- L11 PtAg in R-3m: EAM (force field) average volume per atom 15.3 Å3/atom
- Fe2PtNiB2 in Fmm2, no. 42: PET-OMat-S (machine-learned potential) average volume per atom 9.9 Å3/atom
- ScBN2 in P3m1, no. 156: DFT-PBEsol average volume per atom 10.0 Å3/atom
- Ca2PtZn in Amm2, no. 38: PET-OMat-S (machine-learned potential) average volume per atom 24.8 Å3/atom
- MoW2O9 in Cmmm, no. 65: DFT-r2SCAN average volume per atom 14.9 Å3/atom
- GaAlSb2 in R3m, no. 160: DFT (LDA) average volume per atom 28.3 Å3/atom
- ditantalum pentoxide in Cmmm, no. 65: SevenNet-0 (machine-learned potential) average volume per atom 14.1 Å3/atom; vs experiment: Ta2O5 (Pmmm): volume 12.73 Å³/atom (diffraction)
- AlInP2 in P-4m2, no. 115: PET-OMat-S (machine-learned potential) average volume per atom 23.4 Å3/atom
- PbGeSSe in Pmn21: DFT-PBEsol average volume per atom 23.9 Å3/atom
- ilmenite nickel titanium trioxide: CHGNet 0.3.0 (machine-learned potential) (remark: not the ground state) average volume per atom 10.4 Å3/atom; vs experiment: volume 10.08 Å³/atom (diffraction)
- K4Na4O2I3Cl in Amm2, no. 38: DFT-r2SCAN average volume per atom 29.8 Å3/atom
- LiGeTaO5 in C2/c: DFT-PBE average volume per atom 12.8 Å3/atom; vs experiment: volume 12.53 Å³/atom (293 K, diffraction)